DFT results

Crystal & Space group & System & Theory & Remark & Result & observed \\
\hline
wurtz-stannite Ag2CdSiS4 & - & - & HSE06 & - & a-axis length 7.694 angstrom; unit-cell parameter b 7.081 angstrom; cell length c 6.612 angstrom & a = 7.957 Å (single crystal, 294 K, single-crystal X-ray diffraction, on the paper's own axes) \\
Zr3PdPt3As4 & Cm & - & HISS & - & calculated bandgap 1.35 eV & - \\
(110)-oriented MnFe2CoNi2 surface & P4/mmm & 6.9 Å film & PBEsol & - & surface formation energy 2.64 J m⁻² & - \\
ScCo & Pm-3m & substitutional Ti on the Sc site, 1 in 16 & AM05 & doubtful: it includes the strain energy of another functional's geometry & ΔE_sub -0.15 eV & - \\
Ta5MoN6 & P-6 & - & BLYP & - & electronic density of states near the Fermi level (within about 0.4 eV) 0.312 states/eV per atom & - \\
CaMnIrO4 & P2/m & - & PBEsol & - & magnetic moment per atom 0.57 μB/atom & - \\
(100)-oriented Li3NbO4 surface & I4/mmm & 4.1 Å film & optB88-vdW & - & ionisation energy 6.28 eV & - \\
MgRuO4 & P2/c & - & SOGGA & - & electronic density of states near the Fermi level (within about 0.4 eV) 0.632 states/eV per atom & - \\
Sc8SnSiGe2S4 & C2/m & - & MACE-MPA-0 (machine-learned potential) & - & S-wave velocity of the polycrystalline material 3.078 km s⁻¹; elastic Debye temperature θ_D 378.2 K & - \\
PoGa2Se4 & I4/m & - & HSE06 & doubtful: it includes the strain energy of another functional's geometry & enthalpy of formation -0.55 eV per atom & - \\
MgZn5S3Te3 & P3m1 & substitutional Se on the S site (next to 4 Zn), 1 in 9 & HSE06 & - & calculated maximum gap around the Fermi energy 1.457 eV; calculated energy gap between occupied and unoccupied states 1.457 eV & - \\
La2Pd4AuSb3 & P-4m2 & neutral Au self-interstitial, 30-atom cell, from the pure elements & PBEsol & - & formation enthalpy 1.10 eV & - \\